Computed values

Crystal  Space group  Case  expt.  Functional  Remark  Result
ordered Sn0.5Ge0.5O2  Pmmm  +4.5% [100] uniaxial strain  -  PBEsol  without LO-TO splitting  highest-frequency Γ mode without LO–TO splitting 824 cm^-1
InPCl6  P312  -  -  vdW-DF-cx  -  directionally averaged hole effective mass (harmonic mean) 1.740 m_0; Voigt–Reuss–Hill shear modulus 7.52 GPa; isotropic Young's modulus in the Voigt–Reuss–Hill (VRH) scheme 19.15 GPa; stiffness matrix element C11 42.35 GPa; stiffness matrix element C12 14.36 GPa
LuPd4In  F-43m  -  -  HSE06  -  calculated band gap E_g 0.00 eV
MnP-type WP  Pnma  -2% biaxial strain in the (010) plane  -  HSE06  -  density of states within about 0.2 eV of the Fermi energy 0.284 states/eV per atom; energy relative to the unstrained structure 19.85 meV atom⁻¹; average of the two in-plane principal stresses (tension taken as positive) -11.26 GPa
Cs2SrZn2S4  C2/m  -  -  PBEsol0  -  calculated band gap E_g 3.98 eV
hexagonal zirconium(II) oxide  -  -  ZrO (Fm-3m): volume = 12.33 Å³/atom (diffraction)  PET-OMat-S (machine-learned potential)  -  volume 12.9 Å³ per atom
Mg2Zn2S3Te  Amm2  under uniaxial strain of -3.6% in the [010] direction, other dimensions fixed  -  PBEsol  without LO-TO splitting  highest-frequency Γ mode without LO–TO splitting 406 cm^-1
Pd5Sn  C2/m  biaxial ε_∥ = -3%, (010) plane  -  AM05  -  density of states within about 0.2 eV of the Fermi energy 0.621 states/eV per atom
YZn2Ga2  I4/mmm  P = 1.5 GPa  -  PBEsol  without LO-TO splitting  highest-frequency Γ mode without LO–TO splitting 272 cm^-1
HfTeSe  C2/m  biaxial ε_∥ = -0.75%, (100) plane  -  r²SCAN+D3(BJ)  without LO-TO splitting  highest-frequency Γ mode without LO–TO splitting 210 cm^-1
Pt2AuZn3  P4/mmm  -  -  AM05  -  formation energy -0.45 eV per atom
HfNb2AlC4  Pmmm  -  -  r2SCAN  -  crystallographic density D_x 8.161 g/cc; mean nearest-neighbor separation 2.205 Å; a 3.167 Å; unit-cell parameter b 4.489 Å; cell parameter along the c axis 6.288 Å; Nb-site bond length averaged over the 6 nearest neighbours 2.236 Å
ordered Sn0.5Ge3.5C  I-4m2  biaxial ε_∥ = +2%, (100) plane  -  r2SCAN  -  energy relative to the unstrained structure 7.989 meV atom⁻¹; average of the two in-plane principal stresses (tension taken as positive) 3.308 GPa
InAl4N2P3  R3m  -  -  PBEsol  without LO-TO splitting  highest-frequency Γ mode without LO–TO splitting 697 cm^-1
AgNO3  R-3c  -  -  AM05  -  calculated minimum vertical band gap 2.166 eV
Sn3S3Se2Te  R3  -  -  r²SCAN+D3(BJ)  doubtful  directionally averaged hole effective mass (harmonic mean) 0.683 m_0
V2TaSn  Cmcm  biaxial ε_∥ = -0.75%, (001) plane  -  BEEF-vdW  -  density of states within about 0.2 eV of the Fermi energy 0.914 states/eV per atom; energy relative to the unstrained structure 1.905 meV atom⁻¹; average of the two in-plane principal stresses (tension taken as positive) -2.166 GPa
Ni8Al3B  P422  -  -  MACE-MPA-0 (machine-learned potential)  -  Voigt–Reuss–Hill shear modulus 26.01 GPa; isotropic Young's modulus in the Voigt–Reuss–Hill (VRH) scheme 73.91 GPa; stiffness matrix element C11 217.5 GPa; stiffness matrix element C12 184.4 GPa; stiffness matrix element C13 116.0 GPa; stiffness matrix element C33 174.3 GPa
Ba2AgAu4Sb3  P-4m2  -  -  r2SCAN  -  a 4.850 Å; cell parameter along the c axis 11.07 Å; crystallographic density D_x 9.794 g/cc; mean nearest-neighbor separation 2.935 Å
CrB-type YSi  Cmcm  -1.5% biaxial strain in the (100) plane  unstrained YSi (Cmcm): band gap = 0 eV (metallic, no gap)  TPSS  -  calculated band gap E_g 0.00 eV
W2RuAg  Cmmm  -  -  rSCAN  doubtful  mean Fermi speed 4.761 10⁵ m/s
rock-salt zirconium monocarbide  Fm-3m  +1% [111] uniaxial strain  -  LDA  -  calculated band gap E_g 0.00 eV
In4P3As  R-3m  -  -  r2SCAN  -  volume 21.3 Å³ per atom
Mo2P3  P-6m2  biaxial ε_∥ = +0.75%, (0001) plane  -  revTPSS  -  calculated band gap E_g 0.00 eV